First-principles data

At the GGA-PBEsol level, Sc5BiSe4 in Immm shows an E_form of -1.46 eV per atom.

At the MS1 level, a neutral Al-on-Zr antisite in Zr2PtPdAl2 in P-6m2 (36-atom cell) shows a mean density of states in a window of roughly ±0.4 eV centred on EF of 0.559 states/eV per atom.

At the HSE06+D3(BJ) level, rhombohedral bismuth triiodide in R-3 shows an E_form of -0.84 eV per atom. Experiment gives it a formation enthalpy of -150 kJ/mol (at 298 K).

According to r²SCAN, molybdenum-site chromium in TiTaWMo in F-43m (1 in 8) has a mean density of states in a window of roughly ±0.4 eV centred on EF of 1.087 states/eV per atom, a degree of spin polarisation around EF of -2.07 %, a total spin moment per cell of 2.486 μ_B and a largest local magnetic moment (spin contribution) of 2.860 μ_B.

According to mBEEF, the (010) surface of ZrTaC2 in Pmmn (9.1 Å film) has a theoretical band gap Eg of 0.00 eV.

At the HSE level, half-Heusler TiNiSb shows a mean density of states in a window of roughly ±0.4 eV centred on EF of 0.651 states/eV per atom.

According to OFR2, nitrogen-site sulfur (site 3 of 4) in Hf6ZrN7 in C2/m (1 in 21) (remark: doubtful: it includes the strain energy of another functional's geometry) has a ΔE_sub of 2.82 eV.

At the GGA-PBEsol level, the Tl2ZnSnSe4 (100) surface in I-42m (8.0 Å film) shows a theoretical minimum vertical band gap of 1.010 eV.

At the GGA-PBEsol level, Sc4Zn3Si in R-3m shows a mean density of states in a window of roughly ±0.2 eV centred on EF of 0.689 states/eV per atom, a G_Hill of 48.14 GPa, a VRH Young's modulus of 122.2 GPa, an elastic constant C11 of 174.9 GPa, an elastic constant C12 of 55.18 GPa and an elastic constant C13 of 35.20 GPa.

According to HSEsol, the FeCo3Pd2 (10-10) surface in P-3m1 (6.8 Å film) has a WF of 4.56 eV.

At the PET-MAD-S 1.6 (machine-learned potential) level, Pb substituting for In in HfPdIn in P31m (1 in 9) shows a ΔE_sub of 0.73 eV.

According to HSE, the (10-10) surface of Ti6In2O in P-3m1 (20.3 Å film) has a mean density of states in a window of roughly ±0.2 eV centred on EF of 0.595 states/eV per atom.